formula	symmetry	system	theory	result	measured
cesium magnesium iridium fluoride CsMgIrF6	No. 74	-	r2SCAN	density 5.49 g cm⁻³; formation energy ΔEcp relative to the most competing phases 26 meV/atom; cohesive energy Ec 4.35 eV/atom	-
intermetallic TcNiAl2	No. 225	-	r2SCAN	net magnetic moment μ 0.00 μB/atom	-
Ti2WAl	Fm-3m	compare: structure	PBEsol	GGA-PBEsol atomic volume 15.59 Å3/atom; PBEsol formation energy -0.244 eV/atom	-
CaY3H5	P4/nmm	-	PBE	density 3.50 g cm⁻³; formation energy ΔEcp relative to the most competing phases 24 meV/atom; cohesive energy Ec 3.44 eV/atom; density of states at the Fermi level 0.43 per eV per atom	-
calcium aluminum selenide CaAl2Se4	No. 66	-	HSEsol	calculated minimum direct band gap 4.03 eV; density 3.98 g cm⁻³; formation energy ΔEcp relative to the most competing phases -12 meV/atom	-
SiAs	No. 164	-	r2SCAN	volume 24.1 Å3/atom	-
platinum rhodium oxide PtRh2O4	No. 10	-	r2SCAN	density 9.40 g cm⁻³; formation energy ΔEcp relative to the most competing phases 137 meV/atom; cohesive energy Ec 4.67 eV/atom; density of states at the Fermi level 0.50 per eV per atom	-
double perovskite Ba2NiMoO6	Fm-3m	-	HSE06	calculated VBM–CBM gap 3.76 eV	-
LiAlSiO4	No. 7	-	r2SCAN	heat of formation -3.01 eV/atom	LiAlSiO4 (eucryptite): formation enthalpy -2123.3 kJ/mol (298.15 K)
Ti7O6N3	No. 174	spin polarization neglected	PBE	calculated VBM–CBM gap 0.00 eV	-
cubic Laves phase YCo2	Fd-3m	compare: mixture	RPBE	volume V from the Hammer–Hansen–Nørskov functional (RPBE) 15.94 Å3/atom; RPBE formation energy -0.169 eV/atom; maximum local magnetic moment (RPBE) 1.26 μ_B	volume 15.65 Å³/atom (diffraction)
La2TeO6	No. 164	-	PBE	volume 12.9 Å3/atom	-